Li₂S (P6₃/mmc); PBEsol+D3(BJ); volume 14.8 Å³/atom; vs experiment: Li2S (Fm-3m): volume = 15.62 Å³/atom (diffraction)
tetragonal PbCsBr₃, -3% axial strain along [100] at fixed cross-section; HSE; mean distance to the nearest neighbour 3.128 Å; shortest distance from Pb to its first shell of neighbours 2.978 Å; longest distance from Pb to its first shell of neighbours 3.017 Å